Calculations on TeV in P4/nmm with DFT-HSE06 yield a calculated lowest direct bandgap of 0.74 eV.
Calculations on AsBSe3 in P2_1/c with r2SCAN+rVV10 yield a calculated lowest direct bandgap of 2.15 eV.
Calculations on DyP2Se6Tl in P2_1 with DFT-HSE06 (remark: 4f levels left out) yield a calculated lowest direct bandgap of 2.33 eV and a calculated Eg (with SOC) of 2.04 eV. As measured, it has a band gap of 2.03 eV (powder, diffuse reflectance).
Calculations on BiKPb2S2Se2 in R-3m with r2SCAN+rVV10 yield a calculated lowest direct bandgap of 1.14 eV.
Calculations on CoMnO10Si2Sr2 in P2_1 with DFT-HSE06 yield a calculated lowest direct bandgap of 1.77 eV.
Calculations on BeF4Sr in P2_1/c with DFT-HSE06 yield a calculated lowest direct bandgap of 10.06 eV.
Calculations on BaAc2O4 in R-3m with DFT-HSE06 yield a calculated lowest direct bandgap of 4.58 eV.
Calculations on Al2As3Ga in Pbca with DFT-HSE06 yield a calculated lowest direct bandgap of 2.15 eV and a calculated Eg (with SOC) of 1.85 eV.
With DFT-HSE06, we obtain for InS in Pnnm a calculated lowest direct bandgap of 2.55 eV. Experimentally, it has a smallest direct gap of 2.58 eV (orthorhombic, single crystal, 10 K, optical absorption).
With DFT-HSE06, we obtain for Mo2O3 in Pbcn a calculated lowest direct bandgap of 1.82 eV and a density of 7.55 g/cm3.
Calculations on Al2BeO4 in Fd-3m with DFT-HSE06 yield a calculated lowest direct bandgap of 8.70 eV, a density of 3.72 g/cm3 and a ΔE vs. competing phases of 55 meV atom⁻¹. Measurements on Al2BeO4 (Pnma) find a band gap of 9.0 eV (single crystal, 300 K, estimate from VUV reflection and luminescence excitation spectra). Measurements on Al2BeO4 (chrysoberyl, Pnma) find a density of 3.69 g/cm³ (X-ray density from cell).
With DFT-HSE06, we obtain for AgAu2NaO6Ti2 in Cmcm a calculated lowest direct bandgap of 2.06 eV and a calculated Eg (with SOC) of 1.77 eV.
With DFT-HSE06, we obtain for La6TeO12 in R-3 a calculated lowest direct bandgap of 4.72 eV and a calculated Eg (with SOC) of 4.57 eV.
Calculations on Al3Ca3NbO14Si2 in P321 with DFT-HSE06 yield a calculated lowest direct bandgap of 5.78 eV, a density of 3.49 g/cm3 and a ΔE vs. competing phases of 4 meV atom⁻¹.
With DFT-HSE06, we obtain for Ac2S2Te in P-3m1 a calculated lowest direct bandgap of 3.38 eV and a calculated Eg (with SOC) of 2.97 eV.
Calculations on Ca2Cl3GeLaS4 in Cmc2_1 with DFT-HSE06 yield a calculated lowest direct bandgap of 3.77 eV and a calculated Eg (with SOC) of 3.56 eV.